r²SCAN run on LaAu2Li2 (space group I4/mmm), biaxial ε∥ = +0.8%, (001) plane finished: perpendicular strain ε⊥ along the (001) normal = -0.770 %
HSE run on Na2CaHfTe4 (space group P2/m), (010) in-plane biaxial strain of +2%, no out-of-plane cell relaxation finished: computed direct band gap = 0.895 eV, strain energy Es = 5.115 meV per atom, mean in-plane stress (negative in compression) = 1.274 GPa
GLLB-SC run on HfAl2F8 (space group C2/m) finished: computed direct band gap = 4.959 eV
GGA-PBEsol run on Y3RhAgPdGa3 (space group P-6), -0.75% uniaxial strain along [11-20] finished: electronic DOS in a window of about ±0.2 eV centered on the Fermi energy = 0.796 states/eV per atom, strain energy Es = 0.173 meV per atom, uniaxial stress σ (positive in tension) = -0.548 GPa
HSE06+D3(BJ) run on CdGeO3 (space group R-3c), at 10 GPa finished: computed direct band gap = 3.349 eV
LAK run on BaLaPSe (space group R3m), constrained to the SrLaPSe lattice finished: electron effective mass m* = 0.38 mₑ
GGA-PBEsol run on Ba3SrGe2O8 (space group Amm2) finished: electron effective mass m* = 0.42 mₑ
optB86b-vdW+SOC run on C15 PuPt2 finished: highest spin magnetic moment among all atomic sites = 4.677 Bohr magnetons, largest single-atom μ_orb (magnitude) = 2.576 Bohr magnetons
SCAN+rVV10 run on C2H6Mg (space group P2_1/c), constrained to the C2H6Zn lattice finished: computed band gap = 3.06 eV
r²SCAN run on In3Ga2As3Sb2 (space group Imm2), +1.5% uniaxial strain along [010] finished: lattice parameter along the a axis = 4.321 Å, b = 4.404 Å, unit-cell parameter c = 30.32 Å, calculated density = 5.480 g cm⁻³, mean nearest-neighbour (NN) spacing = 2.621 Å, shortest center-to-vertex distance in the Ga coordination polyhedron = 2.527 Å
HSE12s run on CN (space group Pnnm) (remark: doubtful: the k-points may have missed a band edge, or a crossing of bands) finished: electron effective mass m* = 1.00 mₑ
r2SCAN+rVV10 run on SO3 (space group P-421c), at 4 GPa finished: electron effective mass m* = 0.71 mₑ
r²SCAN run on CoTa2O6 (space group P4_2/mnm) finished: calculated density = 8.328 g cm⁻³, mean nearest-neighbour (NN) spacing = 1.993 Å, lattice parameter along the a axis = 4.749 Å, unit-cell parameter c = 9.137 Å, mean Co-site bond distance (CN = 6) = 2.100 Å [experiment: a = 4.73, c = 9.16 Å (trirutile)]
MS0 run on Ni2Ag2Cu3Al3 (space group Cm) finished: electronic DOS in a window of about ±0.2 eV centered on the Fermi energy = 0.378 states/eV per atom
DD-RSH-CAM run on C4H4Br2 (space group P-1) finished: computed band gap = 5.31 eV
HSE run on WMo5N3 (space group P3m1), (0001) in-plane biaxial strain of +3%, no out-of-plane cell relaxation finished: computed band gap = 0.00 eV
HSE run on Re3Ge (space group Pm-3n) finished: heat of formation = 0.49 eV atom⁻¹
PET-OMat-S (machine-learned potential) run on PtAg6 (space group I4/mmm) finished: heat of formation = 0.00 eV atom⁻¹
PET-OMAD-S+D3(BJ) (machine-learned potential) run on C12H10N2Te2 (space group P1), at a pressure of 1.5 GPa finished: volume per atom = 10.0 Å³/atom
GGA-PBEsol run on Ba2SrCl6 (space group P-62m) finished: mh* (harmonic average over directions) = 1.137 mₑ, G_VRH = 17.83 GPa, VRH Young's modulus = 46.63 GPa, elastic stiffness c11 = 65.41 GPa, elastic stiffness c12 = 33.46 GPa
OFR2 run on C6H18N8O6Se2 (space group P-1) (remark: doubtful: it includes the strain energy of another functional's geometry) finished: heat of formation = -0.47 eV atom⁻¹
r2SCAN+rVV10 run on ZrSeTe (space group P3m1), biaxial ε∥ = -1.2%, (0001) plane finished: lattice parameter along the a axis = 3.832 Å, unit-cell parameter c = 19.68 Å, calculated density = 5.927 g cm⁻³, mean nearest-neighbour (NN) spacing = 2.780 Å, shortest center-to-vertex distance in the Te coordination polyhedron = 2.884 Å, maximum first-shell bond length around tellurium = 2.907 Å
optB88-vdW run on ZrMn2P2 (space group I4/mmm) (remark: doubtful: it includes the strain energy of another functional's geometry) finished: heat of formation = -0.81 eV atom⁻¹
HSE run on ZrCrP (space group Pnma) finished: electronic DOS in a window of about ±0.4 eV centered on the Fermi energy = 0.253 states/eV per atom, highest spin magnetic moment among all atomic sites = 3.266 Bohr magnetons
rev-vdW-DF2 run on YFeI (space group P-3m1) finished: magnetic moment per atom = 0.34 Bohr magnetons per atom
MS-B86bl run on LaTaN2O (space group Fmmm), (100) in-plane biaxial strain of +1.5%, no out-of-plane cell relaxation finished: computed direct band gap = 0.874 eV [experiment: unstrained LaTaN2O (alloy, Imma): band gap 2.0 eV (optical measurement)]
r²SCAN run on CrFe5In2 (space group I4/mmm) (remark: doubtful) finished: magnetic moment per atom = 1.29 Bohr magnetons per atom
AFQMC run on AsOF (space group P2_1) finished: cohesion energy = 3.890 eV atom⁻¹
v2-sregTM run on WNb3S7Te (space group Pm) finished: electronic DOS in a window of about ±0.4 eV centered on the Fermi energy = 0.581 states/eV per atom
HSE run on NaSrHgBi (space group F-43m), (001) in-plane biaxial strain of -4.5%, no out-of-plane cell relaxation (remark: doubtful) finished: mh* (harmonic average over directions) = 0.233 mₑ
GGA-PBEsol run on Al6Si5 (space group R-3c), under uniaxial strain of +1% in the [0001] direction finished: electron effective mass m* = 0.25 mₑ
r²SCAN run on Mg2Hg2STe3 (space group R3m) finished: volume per atom = 32.0 Å³/atom